DFT results

According to DFT (PBE), SiGe (Pmma, #51) (-1% biaxial strain parallel to (100)) (remark: without LO-TO splitting) has a highest Γ-point phonon frequency of 471 cm-1. When Si0.5Ge0.5 (diamond-type random alloy, Fd-3m) is measured, the highest zone-centre phonon is 490 cm⁻¹ (film, 300 K, Raman scattering).
According to r2SCAN meta-GGA, Sn$_{2}$PbCaO$_{6}$ (P4/mmm, #123) (external pressure of 15 GPa) has a computed minimum direct band gap of 4.056 eV.
According to rSCAN, SnZr$_{2}$Pb$_{3}$O$_{9}$ (Pm, #6) has a computed minimum direct band gap of 3.366 eV.
At the DFT (PBE) level, mawbyite (H$_{2}$PbFe$_{2}$As$_{2}$O$_{10}$) (collinear AFM, moments changing sign from one (110) plane to the next) shows a largest local spin magnetic moment μ$_{spin}$ of 3.600 μB and an energy relative to the ferromagnetically initialized state of -141.0 meV per Fe atom.
At the optB88-vdW level, Li2PtGa (F-43m) (remark: without LO-TO splitting) shows a highest Γ-point phonon frequency of 448 cm-1.
According to DFT (PBEsol), Pb2AuSbS4 (Pmmm) (at 1.5 GPa) has a cell volume per atom of 22 Å³/atom.
According to PET-OMat-S (machine-learned potential), InAl4Sb5 (Cm) has a cell volume per atom of 31 Å³/atom.
At the r2SCAN meta-GGA level, FeMn$_{3}$F$_{8}$ (P$\bar{4}$, #81) shows a largest local spin magnetic moment μ$_{spin}$ of 4.650 μB.
According to PET-OMAD-S (machine-learned potential), In5AlP6 (P-4m2) has an elastic modulus C$_{44}$ of 43.00 GPa, a Poisson's ratio from the Hill-averaged bulk and shear moduli of 0.293, an empirically predicted hardness H$_{V}$ of 4.867 GPa, a polycrystalline longitudinal sound velocity of 4.978 km/s, a polycrystalline shear wave velocity of 2.692 km/s and a Debye temperature from elastic constants of 308.1 K.
At the DFT (PBE) level, Cs4BiTaCl12 (P-3m1) shows a crystallographic density D$_{x}$ of 3.300 g/cm3, an average nearest-neighbor distance ⟨d$_{NN}$⟩ of 2.761 Å, a unit-cell edge length a of 7.703 Å and an average Cl-site bond length (first coordination sphere) of 2.555 Å.
At the CHGNet 0.3.0 (machine-learned potential) level, In$_{3}$AlSc$_{2}$N$_{6}$ (P1, #1) (+1.5% biaxial strain parallel to (010)) shows a strain energy per atom of 2.651 meV per atom and an average in-plane stress (tensile positive) of 1.909 GPa.
At the DFT (PBEsol) level, SnZnAg$_{6}$ (Pmm2, #25) (-1.2% biaxial strain parallel to (100)) shows a longest Ag bond length in the first coordination shell of 2.965 Å and an ε$_{⊥}$ (normal to the (100) plane) of 1.055 %.
According to DFT (PBE), NiPd (R$\bar{3}$m, #166) ([11$\bar{2}$0] axis strained uniaxially by -0.5%) has a total magnetic moment per atom of 0.5 μB/atom.
At the DFT (PBE) level, GeS (R3m, #160) shows an arithmetic mean of the Voigt and Reuss shear moduli of 27.87 GPa, a VRH Young's modulus of 67.29 GPa, an elastic modulus C$_{11}$ of 105.5 GPa, an elastic modulus C$_{12}$ of 28.10 GPa and an elastic modulus C$_{13}$ of 23.35 GPa.
At the DFT (PBEsol) level, ZnFeTe$_{2}$ (R3m, #160) (remark: not the ground state) shows a heat of formation of 0.0 eV per atom.
According to DFT-LDA, Sc2Ge2Te5 (P-3m1) has a computed electronic band gap of 0.6 eV.
According to DFT (PBE), Ta$_{2}$LiKO$_{6}$ (R3, #146) (external pressure of 9 GPa) has a hole conductivity effective mass (directional harmonic mean) of 2.208 m_0.
At the Stillinger-Weber (force field) level, hexagonal ZnTe (P6$_{3}$mc, #186) shows an arithmetic mean of the Voigt and Reuss shear moduli of 20.11 GPa, a VRH Young's modulus of 53.36 GPa, an elastic modulus C$_{11}$ of 79.41 GPa, an elastic modulus C$_{12}$ of 38.49 GPa, an elastic modulus C$_{13}$ of 35.94 GPa and an elastic modulus C$_{33}$ of 81.82 GPa. Experimentally, ZnTe (F-43m) has a shear modulus of 23.5 GPa and a Young's modulus of 61.1 GPa.
According to MACE-MPA-0 (machine-learned potential), LuLaO$_{3}$ (C2/m, #12) has a minimum optical phonon frequency ω$_{min}$ at the Γ point (imaginary modes negative) of -103.3 cm-1.
At the r2SCAN meta-GGA level, Ti$_{2}$ThO$_{6}$ (C2/c, #15) (uniaxial strain ∥ [010]: +1%, transverse dimensions constant) (remark: without LO-TO splitting) shows a highest Γ-point phonon frequency of 727 cm-1. When unstrained Ti2ThO6 (brannerite (monoclinic), C2/m) is measured, the highest zone-centre phonon is 765 cm⁻¹ (ceramic, Raman spectroscopy).
At the DFT-LDA level, Co (Fm$\bar{3}$m, #225) (initial structure: fcc) shows a computed electronic band gap of 0.0 eV. As measured, Co (Fm-3m) has a band gap of 0 eV (A1, metallic, no gap).
According to WC+SOC, Pt (Fm$\bar{3}$m, #225) has a density of states N(E) averaged over approximately E$_{F}$ ± 0.2 eV of 1.590 states/eV per atom and a mean Fermi velocity ⟨v$_{F}$⟩ of 4.038 10⁵ m/s.
At the r2SCAN meta-GGA level, PbSrTi2O6 (P4/mmm) shows a computed electronic band gap of 1.9 eV. Measurements on Pb0.5Sr0.5TiO3 (alloy) find an optical gap of 3.55 eV (film).
According to DFT-LDA, HfSiC$_{2}$ (P6$_{3}$mc, #186) has an electron band mass of 0.30 m_0.
According to DFT (PBEsol), SnCdCu$_{2}$O$_{4}$ (P312, #149) (+2% biaxial strain parallel to (10$\bar{1}$0)) has a c-axis lattice parameter of 11.82 Å, a crystallographic density D$_{x}$ of 6.224 g/cm3, an average nearest-neighbor distance ⟨d$_{NN}$⟩ of 1.925 Å, a shortest bond length from O to its first coordination sphere of 1.807 Å, a longest O bond length in the first coordination shell of 1.880 Å and an ε$_{⊥}$ (normal to the (10$\bar{1}$0) plane) of -2.090 %.
According to SevenNet-l3i5 (machine-learned potential), SnMg$_{2}$GeO$_{6}$ (R3, #146) has an arithmetic mean of the Voigt and Reuss shear moduli of 91.41 GPa, a VRH Young's modulus of 232.3 GPa, an elastic modulus C$_{11}$ of 303.6 GPa, an elastic modulus C$_{12}$ of 118.2 GPa, an elastic modulus C$_{13}$ of 99.18 GPa and an elastic modulus C$_{33}$ of 280.3 GPa.
At the LDA+SOC level, HfSe$_{2}$ (P6$_{3}$/mmc, #194) shows a computed electronic band gap of 0.0 eV. Experiment gives HfSe2 (P-3m1) a band gap of 1.13 eV (n-type).
According to rev-vdW-DF2, PbSe (Cmcm, #63) (remark: without LO-TO splitting) has a highest Γ-point phonon frequency of 134 cm-1.
According to DFT (PBEsol), AlBO3 (R-3c) (on the lattice of GaBO3) (remark: without LO-TO splitting) has a highest Γ-point phonon frequency of 1178 cm-1.
At the PBE+U level, NiPdK$_{3}$O$_{4}$ (Cmcm, #63) shows a largest local spin magnetic moment μ$_{spin}$ of 1.030 μB.
According to DFT (PBEsol), Heusler TiRu2Al (Fm-3m) has a heat of formation of -0.7 eV per atom.
At the PET-MAD-S 1.6+D3(BJ) (machine-learned potential) level, Bi$_{3}$Al$_{2}$In (I$\bar{4}$m2, #119) shows a cell volume per atom of 34 Å³/atom.